{"compound": "Mg3TaO3F5", "space_group": "Pmm2", "method": "DFT-HSE06", "calculated direct gap Eg^dir [eV]": 5.45}
{"compound": "Ra3Er4O9", "space_group": "R-3", "method": "DFT-r2SCAN", "cell volume per atom [A^3/atom]": 17.0}
{"compound": "Ta3PdSe", "space_group": "P4/nmm", "method": "DFT-PBE", "cell volume per atom [A^3/atom]": 19.1}
{"compound": "LiWOs2", "space_group": "Fm-3m", "method": "DFT-r2SCAN", "shear modulus G [GPa]": 105, "Young's modulus [GPa]": 279}
{"compound": "TlBa2GdTe4", "space_group": "Fmm2", "method": "r2SCAN+rVV10", "calculated electronic band gap [eV]": 1.11}
{"compound": "NiV2S4", "space_group": "Fd-3m", "system": "double counting: fixed, kelvin: 600", "method": "PBEsol+DMFT at 600 K with a fixed double counting, paramagnetic", "gap in the paramagnetic DMFT spectral function [eV]": 0.0, "DFT+DMFT mass enhancement factor": 1.7, "electronic specific heat coefficient γ per formula unit from dynamical mean-field theory [mJ/(mol K²)]": 24.9, "maximum single-axis long-lived local moment of the paramagnetic phase from DMFT [μ_B]": 0.7, "maximum DMFT instantaneous local moment √⟨m_z²⟩ [μ_B]": 1.97}
{"compound": "TlGdCuI5", "space_group": "C2/c", "method": "DFT-r2SCAN", "formation energy from the elements [eV atom⁻¹]": -1.01}
{"compound": "Th2Pd2Sn", "space_group": "P4/mbm", "method": "DFT-r2SCAN", "total magnetic moment per atom [μB per atom]": 0.00}
{"compound": "AgInP2Se6", "space_group": "P-31c", "method": "DFT-r2SCAN", "D_calc [g/cm³]": 4.88, "formation energy ΔEcp relative to the most competing phases [meV/atom]": -21, "cohesive energy [eV atom⁻¹]": 3.04}
{"compound": "MgAu6Sb", "space_group": "P4/mmm", "method": "DFT-r2SCAN", "total magnetic moment per atom [μB per atom]": 0.00}
{"compound": "CoMn2F6", "space_group": "P-1", "method": "r2SCAN+U", "site magnetic moment (max.) [μ_B]": 4.24, "saturation magnetization [T]": 0.72, "E(lowest non-FM order) − E(FM) [meV per magnetic atom]": -18}
{"compound": "Pb2YSbO6", "space_group": "C2/c", "method": "DFT-HSE06", "formation energy from the elements [eV atom⁻¹]": -1.87}
{"compound": "LuFeGa5", "space_group": "P4/mmm", "method": "DFT-r2SCAN", "site magnetic moment (max.) [μ_B]": 2.02, "saturation magnetization [T]": 0.00, "absolute value of the spin polarization at EF [%]": 0.0, "E(lowest non-FM order) − E(FM) [meV per magnetic atom]": -212}
{"compound": "CdP2O6", "space_group": "I-42m", "method": "DFT-PBE", "cell volume per atom [A^3/atom]": 22.1, "observed": "CdP2O6 (C2/c): volume = 13.41 Å³/atom (296 K, diffraction)"}
{"compound": "Y2Rh2B", "space_group": "C2/c", "system": "treated as non-magnetic", "method": "DFT-r2SCAN", "cell volume per atom [A^3/atom]": 18.1}
{"compound": "BeSiN2", "space_group": "Cm", "method": "DFT-HSE06", "cell volume per atom [A^3/atom]": 8.3, "observed": "BeSiN2 (Pna21): volume = 8.36 Å³/atom (diffraction)"}
{"compound": "NaBrF2", "space_group": "R-3m", "method": "DFT-HSE06", "calculated direct gap Eg^dir [eV]": 3.13}
{"compound": "ScNi2P2", "space_group": "I4/mmm", "method": "linear response in PBEsol", "λep": 0.23}
{"compound": "NaTa2S4", "space_group": "P-3m1", "method": "r2SCAN+rVV10", "cell volume per atom [A^3/atom]": 18.3}
{"compound": "HgZnS2", "space_group": "I-42d", "method": "r2SCAN+rVV10", "D_calc [g/cm³]": 6.18, "formation energy ΔEcp relative to the most competing phases [meV/atom]": 25, "cohesive energy [eV atom⁻¹]": 2.71}
{"compound": "Ca2CrRuO6", "space_group": "R-3", "method": "DFT-r2SCAN", "total magnetic moment per atom [μB per atom]": 0.00}
{"compound": "CoFeVO5", "space_group": "C2/c", "method": "r2SCANh", "r2SCANh band gap [eV]": 2.32}
{"compound": "β-TiFeH", "space_group": "Pmma", "system": "double counting: fixed, kelvin: 600", "method": "PBEsol+DMFT at 600 K with a fixed double counting", "magnetic-ion character at the poorer band edge in DMFT, set to 0 if gapless or if a wide band determines the gap [%]": 0.0}
{"compound": "TaNbN3", "space_group": "Pnma", "system": "ion: Nb, by: vacancy", "method": "the learned potential PET-MAD (on structures that it relaxed and DFT didn't)", "Em for Nb vacancy migration (ML potential) [eV]": 2.77}